Simulation summary

crystal, symmetry, system, measured, functional, remark, result
3R-silver gallium oxide, -, (01-12) surface plane, -, r2SCAN, -, ionization potential 5.49 eV
Al₃InZnAs₄Se, #160, temperature: 300, -, Boltzmann equation in r2SCAN, -, "average lattice thermal conductivity at room temperature (r2SCAN) 16.4 W/(m·K); lattice thermal conductivity along the least conductive direction at room temperature (BTE, r2SCAN) 9.86 W/(m·K); lattice thermal conductivity anisotropy ratio κ_max/κ_min at room temperature (BTE, r2SCAN) 1.99; average phonon broadening relative to mode frequency at room temperature from the BTE with the r2SCAN functional 0.78 %; off-diagonal fraction κ_OD/κ_L at room temperature (BTE, r2SCAN) 0.59 %"
iron(II) oxide (FeO), #40, -, "FeO (cubic wustite, Fm-3m): bulk modulus = 155 GPa (single crystal, 298 K, adiabatic, nonstoichiometric Fe_xO, ultrasonic)", r2SCAN+U, -, K_0 160 GPa
tolbachite (CuCl2), C2/m, -, "density = 3.4 g/cm³ (monoclinic, 298 K), cohesive energy = 2.85 eV per atom (heats of formation)", r2SCAN, -, crystal density 3.25 g/cm³; ΔE vs. competing phases -152 meV/atom; atomisation energy per atom 2.92 eV per atom
Sr3NdO4, Pm-3m, -, -, r2SCAN+rVV10, -, K_0 112 GPa
intermetallic YGa₂, #191, (11-20) surface plane, -, r2SCAN, -, surface energy per unit area 1.40 J/m²
lithium zinc indium telluride LiZn₂InTe₄, #82, -, -, HSE06, -, computed minimum vertical gap between the valence and conduction bands 1.85 eV; crystal density 5.14 g/cm³
intermetallic LaNiGa₂, #12, -, -, r2SCAN, -, V/N 19.8 Å3/atom
Ca4ZrN3, P21/m, "wavelength: 633, thickness: 10", -, "r2SCAN, for the best-conducting or the mean polarisation", -, lowest plasmon energy (best-conducting or mean polarization) 1.70 eV
vanadium(III) oxyfluoride (VOF), #84, temperature: 300, -, "Boltzmann equation in PET-OMat, on a structure that the potential relaxed and DFT didn't", -, "ratio of coherences' conductivity κ_C to total lattice thermal conductivity at room temperature (Boltzmann equation, machine-learned force field) 3.41 %; Γ_4ph/Γ_total of heat-carrying modes (300 K, BTE, ML potential) 5.4 %; phonon MFP at 50% of cumulative κ_L at room temperature from the Boltzmann transport equation with an MLIP 17.0 nm; κ_lat (a axis, 300 K, MLIP-BTE) 8.82 W/(m·K); lattice thermal conductivity κ_b at room temperature from BTE calculations with an ML potential 8.82 W/(m·K); lattice thermal conductivity along [001] at room temperature obtained by solving the BTE with MLIP force constants 20.95 W/(m·K)"
aluminum antimonide (AlSb), #186, temperature: 300, "AlSb (F-43m): thermal conductivity = 60 W/(m K) (298 K, undoped)", Boltzmann equation in r2SCAN+rVV10, -, "mean phonon thermal conductivity κ_ph at room temperature calculated using r2SCAN with van der Waals corrections 44.3 W/(m·K); lattice thermal conductivity along the least conductive direction at room temperature (BTE, r2SCAN) 39.95 W/(m·K); lattice thermal conductivity anisotropy ratio κ_max/κ_min at room temperature (BTE, r2SCAN) 1.16; average phonon broadening relative to mode frequency at room temperature from the BTE with the r2SCAN functional 0.19 %; off-diagonal fraction κ_OD/κ_L at room temperature (BTE, r2SCAN) 0.16 %"
C54 titanium digermanide, #70, -, -, "r2SCAN, for the best-conducting or the mean polarisation", above a zero of ε1 at 1.09 eV that is too damped to count, lowest plasmon energy (best-conducting or mean polarization) 18.23 eV
Tl6WO12, R-3, -, -, r2SCAN, -, magnetic moment 0.00 μB/atom
intermetallic Cd₃In, #63, -, -, r2SCAN+rVV10, -, degree of current spin polarization (negative when minority-spin dominated) 0.00 %; Fermi velocity (RMS average) 13.10 10⁵ m/s; minimum directional plasma frequency 5.77 eV; resistivity scaling figure of merit ρ_0 × λ 12.2 10⁻¹⁶ Ω m²; ρλ figure of merit along the optimum axis 10.3 10⁻¹⁶ Ω m²; ρλ figure of merit along the least favorable axis 18.3 10⁻¹⁶ Ω m²
barium tungstate-II, -, temperature: 300, "BaWO4 (I41/a): thermal conductivity = 2.256 W/(m K) (single crystal, along c, 323.15 K, laser flash diffusivity with measured specific heat and density)", r2SCAN, -, "c-axis phonon thermal conductivity κ_ph at room temperature (Boltzmann transport equation, r²SCAN meta-GGA) 1.21 W/(m·K)"
tetragonal silver indium selenide, -, -, bulk modulus = 42 GPa (chalcopyrite), r2SCAN+rVV10, -, K_0 54 GPa
CaBaPCl, #160, -, -, r2SCAN, -, enthalpy of formation -1.92 eV per atom
gallium nitride (GaN), #160, -, "GaN (P63mc): thermal conductivity = 2 W/(cm K) (single crystal, 1e+18 carriers per cm³, in the basal plane, 298 K, n-type, laser flash), thermal conductivity = 2 W/(cm K), or 200 W/(m K) (single crystal, 1e+18 carriers per cm³, along c, 298 K, n-type, laser flash)", r2SCAN, -, "lattice contribution to the thermal conductivity along a at room temperature (Boltzmann transport, r2SCAN functional) 192.45 W/(m·K); κ_lat,b (300 K, BTE, r2SCAN) 192.45 W/(m·K); c-axis phonon thermal conductivity κ_ph at room temperature (Boltzmann transport equation, r²SCAN meta-GGA) 184.55 W/(m·K); Λ_50 at room temperature (phonon BTE, r2SCAN) 313.1 nm; lattice contribution to the thermal conductivity at room temperature (directional average, single isotope per element, r2SCAN + BTE) 261.70 W/(m·K); 4-phonon to total scattering rate ratio for heat-carrying modes (phonon BTE, r2SCAN, 300 K) 5.6 %"
CoRh3O6, R3, -, -, HSE06, -, computed minimum vertical gap between the valence and conduction bands 2.55 eV; computed E_g (with SOC) 2.46 eV
wurtsalt ZrZnN₂, -, -, -, r2SCAN, -, V/N 12.3 Å3/atom
samarium nickel phosphide SmNi₂P₂, #139, -, -, r2SCAN, -, phonon-limited resistivity at room temperature along the most conductive direction (r2SCAN) 12.80 μΩ-cm
YRuO4, P21/c, -, -, derived from displacements and Berry phases for the dielectric response (r2SCAN), -, mean infrared-active phonon frequency 197 cm^-1
barium metasilicate (BaSiO₃), #15, -, -, r2SCAN, -, V/N 17.1 Å3/atom
Sc₂Mg₂LiAsS₄, #12, carriers: holes, -, "HSE06 without spin-orbit coupling, at 300 K", -, non-SOC HSE06 hole DOS mass 0.86 mₑ